Simulation summary

Q: What does PBEsol give for W?
A: The average DOS within approximately ±0.4 eV of the Fermi level is 0.484 states/eV per atom, the direction-averaged Drude plasma frequency is 7.743 eV and the ρ$_{0λ}$ averaged over transport directions is 8.020 10⁻¹⁶ Ω m².
In experiments on it, the plasma energy is 6.2 eV (295 K, Drude fit). In experiments on W (Im-3m), the product of resistivity and mean free path is 10.1 10⁻¹⁶ Ω m² (film, by Fuchs' model, Fuchs-Sondheimer fit of resistivity against thickness).

Task: estimate the r2SCAN+D3(BJ) result for Pb replacing In in Ag$_{3}$In [C2/m, monoclinic] (Pb doping level: 25%).
Answer: average DOS within approximately ±0.4 eV of the Fermi level 0.278 states/eV per atom

Q: What does r2SCAN give for Ga$_{4}$Sb$_{3}$P [P-43m, cubic]?
A: The average DOS within approximately ±0.4 eV of the Fermi level is 0.024 states/eV per atom.

Task: estimate the r2SCAN result for the neutral O interstitial in hexagonal ReB$_{2}$ (54-atom host supercell).
Answer: average DOS within approximately ±0.4 eV of the Fermi level 0.192 states/eV per atom

Task: estimate the PBEsol result for Na2Mn2PAs [P4mm].
Answer: average DOS within approximately ±0.4 eV of the Fermi level 0.594 states/eV per atom, spin polarisation of the electronic states near the Fermi level -18.74 % and highest spin moment of any atom 1.518 μ_B

Q: What does rev-vdW-DF2 give for Bi replacing Sn in SnGeTe$_{2}$ [Pmn2$_{1}$, orthorhombic] (Bi doping level: 25%)?
A: The average DOS within approximately ±0.4 eV of the Fermi level is 0.208 states/eV per atom.

Q: What does rVV10 give for Sn replacing Ta in C15 TaV$_{2}$ (1/8 substitution)?
A: The average DOS within approximately ±0.4 eV of the Fermi level is 1.166 states/eV per atom.

Q: What does r2SCAN+rVV10 give for a neutral missing O atom (6-fold site) in BaCaNb$_{2}$O$_{6}$ [Amm2, orthorhombic] (30-atom host supercell)?
A: The average DOS within approximately ±0.4 eV of the Fermi level is 0.279 states/eV per atom.

Task: estimate the LDA result for NbWSe$_{2}$Te$_{2}$ [P3m1, trigonal] (remark: doubtful: the average over energy may be far from the value at the Fermi level itself, and can even change the other way).
Answer: average DOS within approximately ±0.4 eV of the Fermi level 0.458 states/eV per atom

Q: What does LDA give for a neutral Si vacancy (site 8 of 9) in Si3C [P3m1] (36-atom cell)?
A: The average DOS within approximately ±0.4 eV of the Fermi level is 0.169 states/eV per atom.

Task: estimate the PBEsol result for Sn replacing Ge in GeSi$_{14}$C [P3m1, trigonal] (1/4 substitution).
Answer: average DOS within approximately ±0.4 eV of the Fermi level 0.080 states/eV per atom

Q: What does LDA (VWN) give for a neutral Ti vacancy (site 3 of 3) in TaTi3Si4 [Pmmm] (32-atom cell)?
A: The average DOS within approximately ±0.4 eV of the Fermi level is 0.608 states/eV per atom.

Q: What does r2SCAN give for Pt4SiGe3 [I4mm]?
A: The average DOS within approximately ±0.4 eV of the Fermi level is 0.184 states/eV per atom.

Q: What does revPBE give for Pd replacing Au in LaAuAl$_{3}$ [I4mm, tetragonal] (1/5 substitution)?
A: The average DOS within approximately ±0.4 eV of the Fermi level is 0.323 states/eV per atom.

Task: estimate the PBE+D3(BJ) result for a neutral S interstitial in NbSnS$_{2}$Se$_{2}$ [P3m1, trigonal] (24-atom host supercell).
Answer: average DOS within approximately ±0.4 eV of the Fermi level 0.274 states/eV per atom

Task: estimate the r2SCAN result for Cu$_{3}$Al [P2$_{1}$/m, monoclinic].
Answer: average DOS within approximately ±0.4 eV of the Fermi level 0.264 states/eV per atom